PBEsol gives monoclinic Sc₁₇CO₆N₁₀ (C2/m, no. 12) a shear modulus of 154 GPa and a Young's modulus of 369 GPa. r²SCAN gives orthorhombic CaMnSiS₄ (Cmcm, no. 63) a shear modulus of 19 GPa and a Young's modulus of 50 GPa. r²SCAN gives trigonal SmLu₂Bi₃ (P3̄m1, no. 164) a shear modulus of 38 GPa and a Young's modulus of 93 GPa. r²SCAN+rVV10 gives rhombohedral Li₂Sr₅Ca₁₀Si₄S₁₈ (R3̄m, no. 166) a shear modulus of 38 GPa and a Young's modulus of 94 GPa. PBEsol gives L10 ZrHg a shear modulus of 25 GPa and a Young's modulus of 70 GPa. r²SCAN+rVV10 gives Sc2SbAs (R-3m) a shear modulus of 50 GPa and a Young's modulus of 125 GPa. r²SCAN gives cubic BiRhTe (P2₁3, no. 198) a shear modulus of 60 GPa and a Young's modulus of 150 GPa. r²SCAN gives tetragonal Sm₃BiO₃ (P4₂/mnm, no. 136) a shear modulus of 42 GPa and a Young's modulus of 110 GPa. r²SCAN+rVV10 predicts that W3Si4O8S6 (P-1) has a shear modulus of 36 GPa and a Young's modulus of 92 GPa. r²SCAN predicts that WC-type molybdenum mononitride has a shear modulus of 182 GPa and a Young's modulus of 468 GPa. Experiment gives MoN (P63mc) a shear modulus of 190 GPa (ultrasonic sound velocities). r²SCAN+rVV10 predicts that rock-salt lead(II) telluride (without spin polarization) has a shear modulus of 27.5 GPa and a Young's modulus of 68.4 GPa. In the lab, PbTe (Fm-3m) shows a Young's modulus of 56.9 GPa. In the lab, PbTe (cubic, Fm-3m) shows a shear modulus of 22 GPa (polycrystal, 293 K). r²SCAN+rVV10 gives hexagonal ordered Ga₀.₅Al₀.₅Te₀.₅Se₀.₅ (P6₃mc, no. 186) a shear modulus of 17 GPa and a Young's modulus of 43 GPa. r²SCAN predicts that orthorhombic Mo₂RuAl₄B₂ (Pmmn, no. 59) has a shear modulus of 146 GPa and a Young's modulus of 355 GPa. r²SCAN+rVV10 gives orthorhombic lithium tetraselenophosphate (Pmn2₁, no. 31) a shear modulus of 11 GPa and a Young's modulus of 30 GPa. r²SCAN+rVV10 gives hexagonal KBa₆Ag₃Te₁₄ (P6₃/mcm, no. 193) a shear modulus of 20 GPa and a Young's modulus of 51 GPa. PBEsol gives hexagonal Zr₃AlC₃ (P6₃/mmc, no. 194) a shear modulus of 115 GPa and a Young's modulus of 287 GPa. r²SCAN predicts that cubic double perovskite strontium aluminum niobate has a shear modulus of 117 GPa and a Young's modulus of 290 GPa. PBEsol gives Co3BeSi4 (R-3m) a shear modulus of 83 GPa and a Young's modulus of 218 GPa. r²SCAN+rVV10 gives orthorhombic RbKPdP₂ (Cmc2₁, no. 36) a shear modulus of 26 GPa and a Young's modulus of 66 GPa. r²SCAN predicts that monoclinic ordered PdSe₀.₅S₁.₅ (P2₁, no. 4) has a shear modulus of 22 GPa and a Young's modulus of 55 GPa. r²SCAN predicts that monoclinic Ni₃PtSi₄ (P2₁/m, no. 11) has a shear modulus of 92 GPa and a Young's modulus of 236 GPa. r²SCAN predicts that Ho2O2(SO4) (C2/c) has a shear modulus of 55 GPa and a Young's modulus of 147 GPa. r²SCAN+rVV10 predicts that C10H17 (P-1) has a shear modulus of 17 GPa and a Young's modulus of 44 GPa. r²SCAN gives tetragonal CuZnFe₂S₄ (I4̄2m, no. 121) a shear modulus of 27 GPa and a Young's modulus of 72 GPa. r²SCAN predicts that monoclinic Ba₂La₂Nd₂Mg₃HfTa₂O₁₈ (P2₁/c, no. 14) has a shear modulus of 80 GPa and a Young's modulus of 204 GPa. r²SCAN+rVV10 gives cubic Hf(TeO₃)₂ (Pa3̄, no. 205) a shear modulus of 24 GPa and a Young's modulus of 58 GPa. r²SCAN predicts that orthorhombic CaRe₂N₄ (Pnnm, no. 58) has a shear modulus of 122 GPa and a Young's modulus of 305 GPa. r²SCAN predicts that cubic K₂MgGa₃F₁₂ (Pn3̄m, no. 224) has a shear modulus of 47 GPa and a Young's modulus of 121 GPa. r²SCAN predicts that rhombohedral Na₅Sr₂N (R3̄m, no. 166) has a shear modulus of 5 GPa and a Young's modulus of 14 GPa. r²SCAN+U predicts that tetragonal PtVO₄ (P4̄2₁m, no. 113) has a shear modulus of 108 GPa and a Young's modulus of 285 GPa. r²SCAN+rVV10 gives OsOBr2 (Immm) a shear modulus of 37 GPa and a Young's modulus of 90 GPa. r²SCAN gives ZnGa2SiAs4 (I-42m) a shear modulus of 48 GPa and a Young's modulus of 119 GPa.